First-principles data

Q: What does rVV10 give for a sheet of VSb3Se8 (space group No. 166) (1 monolayer)?
A: The work function is 5.69 eV.

Task: estimate the rVV10 result for a sheet of Hf2TaSn2Se10 (space group No. 12) (layer count 2) (remark: doubtful: the cells may differ in a second way, such as a distortion that only some of them made, so their differences needn't come from the stated change).
Answer: cleavage energy Ecl 0.38 J m⁻²

Task: estimate the r2SCAN result for a L12 Ni3Ge(111) slab (space group No. 221) (8.1 Å thick).
Answer: density of states N(E) averaged over approximately EF ± 0.2 eV 1.189 states/eV per atom

Task: estimate the PBEsol result for RuCoPbO6 (space group No. 149).
Answer: density of states N(E) averaged over approximately EF ± 0.4 eV 0.556 states/eV per atom, spin polarization around the Fermi energy 12.31 % and highest spin magnetic moment among all atomic sites 0.538 μB

Q: What does PBEsol give for the C_N defect (next to 3 Al and 1 Ga) in GaAl3N2P2 (space group No. 8) (1 out of 8)?
A: The substitution energy is 1.93 eV.

Q: What does PBEsol give for a CdHgS2(100) slab (space group No. 115) (18.6 Å thick)?
A: The calculated E_gap is 0.63 eV.

Task: estimate the r2SCAN+rVV10 result for an Ag2HgSI2(100) slab (space group No. 36) (13.6 Å thick).
Answer: VBM depth below vacuum 6.16 eV

Q: What does WC give for Nb substituting for Mo (6-fold site) in WMo9Ge6 (space group C2) (1 in 18)?
A: The density of states N(E) averaged over approximately EF ± 0.4 eV is 0.673 states/eV per atom.

Task: estimate the r2SCAN result for the Ag_Ni defect in HfNiSi2 (space group No. 129) (1 out of 8).
Answer: density of states N(E) averaged over approximately EF ± 0.4 eV 0.558 states/eV per atom

Q: What does r2SCAN+D3(BJ) give for the S_O defect (next to 2 Al and 1 Pt) in PtAlO4 (space group No. 109) (1 out of 16)?
A: The substitution energy is 3.23 eV.

Q: What does LDA give for the Te_Se defect (site 1 of 2) in Hf5S8Se2 (space group No. 156) (1 out of 6)?
A: The calculated maximum gap around the Fermi energy is 0.226 eV and the calculated gap between the highest occupied and lowest unoccupied levels is 0.226 eV.
Experiment gives undoped HfS1.6Se0.4 (alloy, P-3m1) a band gap of 1.73 eV (300 K, optical absorption edge).

Task: estimate the HSE06 result for a Fe3PdNi6(100) slab (space group No. 11) (12.6 Å thick).
Answer: calculated E_gap 0.00 eV

Q: What does HSE06 give for a Pd3CuGa2(110) slab (space group No. 123) (4.4 Å thick) (remark: doubtful)?
A: The work function is 4.61 eV.

Q: What does MS-PBEl give for the Zn_Pd defect in Ta3Pd (space group No. 223) (1 out of 8) (remark: doubtful: it includes the strain energy of another functional's geometry)?
A: The substitution energy is 0.90 eV.

Q: What does MACE-MPA-0 (machine-learned potential) give for a Sr2PtAl(11-20) slab (space group No. 160) (4.3 Å thick)?
A: The surface energy per unit area is 0.46 J m⁻².

Task: estimate the HSE06 result for a TaNiSi(11-20) slab (space group No. 166) (5.8 Å thick) (remark: doubtful: it includes the strain energy of another functional's geometry).
Answer: surface energy per unit area 2.27 J m⁻²

Q: What does HSE06 give for Zn substituting for Al (site 1 of 2) in MnAl3 (space group I4/mmm) (1 in 27)?
A: The density of states N(E) averaged over approximately EF ± 0.4 eV is 0.354 states/eV per atom, the spin polarization around the Fermi energy is -1.37 %, the M_tot per cell is 25.59 μB and the highest spin magnetic moment among all atomic sites is 3.488 μB.

Task: estimate the mBEEF result for Hf2Ti3MoSi4 (space group No. 6).
Answer: density of states N(E) averaged over approximately EF ± 0.4 eV 0.491 states/eV per atom and mixing energy relative to Hf5MoSi4 and Ti5MoSi4 in the P4/m structure 32.32 meV per atom

Task: estimate the HSE06+D3(BJ) result for a neutral S vacancy (site 2 of 2) in Pt3TeS2Se3 (space group Cm) (27-atom cell, from the pure elements) (remark: doubtful: it includes the strain energy of another functional's geometry).
Answer: formation enthalpy 2.32 eV

Task: estimate the HSE06 result for a ZrTiN(010) slab (space group No. 12) (7.9 Å thick).
Answer: density of states N(E) averaged over approximately EF ± 0.2 eV 0.492 states/eV per atom

Task: estimate the r2SCAN result for a (100) film of Ti3PdAl2 (~10 Å slab cut parallel to {110} of the tetragonal parent structure, with Ga occupying the outermost Al sites) (remark: doubtful).
Answer: density of states N(E) averaged over approximately EF ± 0.2 eV 0.692 states/eV per atom, spin polarization around the Fermi energy 11.70 % and highest spin magnetic moment among all atomic sites 1.121 μB

Task: estimate the mBEEF result for Fe substituting for Ir (site 1 of 2) in SrIr2P2 (space group P32) (1 in 18) (remark: doubtful: it includes the strain energy of another functional's geometry).
Answer: substitution energy 0.95 eV

Q: What does r2SCAN give for the neutral Ru_Bi defect in Zr6RuBi2 (space group No. 157) (27-atom host supercell)?
A: The mean radial displacement of the defect's first coordination shell (positive outward) is -0.114 Å and the maximum change in position of a host atom is 0.273 Å.

Task: estimate the LDA result for ScNbGe (space group No. 129) (remark: doubtful: it includes the strain energy of another functional's geometry).
Answer: E_f -0.68 eV per atom

Task: estimate the SevenNet-l3i5 (machine-learned potential) result for IrCo4Ag3 (space group No. 156).
Answer: incompressibility 153 GPa

Task: estimate the HSE06 result for the neutral V_Ba defect (site 1 of 2) in Ba3FeSn2O9 (space group No. 164) (30-atom host supercell).
Answer: density of states N(E) averaged over approximately EF ± 0.4 eV 0.127 states/eV per atom, spin polarization around the Fermi energy -3.46 %, M_tot per cell 6.377 μB and highest spin magnetic moment among all atomic sites 3.175 μB

Q: What does PET-OMAD-S (machine-learned potential) give for the neutral V_In defect in Ag5InSn (space group No. 123) (28 atoms per supercell, pure elements as reference)?
A: The formation enthalpy is 1.19 eV.

Task: estimate the rVV10 result for the As_Se defect (site 1 of 7) in TaMo3Se7Te (space group No. 1) (1 out of 14).
Answer: density of states N(E) averaged over approximately EF ± 0.4 eV 0.523 states/eV per atom

Q: What does r2SCAN give for TaNb2Si2 (space group No. 127)?
A: The density of states N(E) averaged over approximately EF ± 0.2 eV is 0.559 states/eV per atom.

Task: estimate the r2SCAN result for the neutral Cu_i defect in SrZn2F6 (space group No. 12) (36 atoms per supercell, pure elements as reference).
Answer: formation enthalpy 3.88 eV

Q: What does LDA give for a (10-10) film of La6GaSn2 (~7 Å thick, indexed on the ordered crystal's axes, outermost La replaced by Sc)?
A: The density of states N(E) averaged over approximately EF ± 0.2 eV is 1.161 states/eV per atom.

Task: estimate the CAM-B3LYP result for BaMgBiF (space group P4/nmm).
Answer: calculated maximum gap around the Fermi energy 4.406 eV and calculated gap between the highest occupied and lowest unoccupied levels 4.406 eV
In experiments on it, the band gap is 0.9 eV (LaOAgS-type (1111) tetragonal, powder, diffuse reflectance).